Calculated properties

formula	symmetry	case	theory	calculated Eg [eV]	measured
rhombohedral CaHfO2F2(11-20)	No. 160	7.4 Å film	HSE06@PBE	5.71	-
hexagonal ordered In0.5Ga0.5Se	No. 186	-	PBE+D3	0.40	-
monoclinic GeHfO4(0 1 0)	No. 11	7.8 Å film	HSE06@PBE	5.75	-
Nb2O5	C2/m	-	DFT-PBEsol	2.59	Nb2O5 (amorphous): band gap 3.4 eV
hexagonal close-packed zirconium	-	-	DFT-r2SCAN	0.00	band gap 0 eV (a metal, no gap)
La2SnS5	Pbam	-	DFT-PBE	0.00	-
orthorhombic Fe2CoNi(1 0 0)	No. 44	3.7 Å film	DFT-PBE	0.00	-
2H-stannic sulfide	No. 164	-	HSE06@PBE	2.04	band gap 2.22 eV (CdI2 type, single crystal, 300 K, indirect, allowed transitions, optical absorption)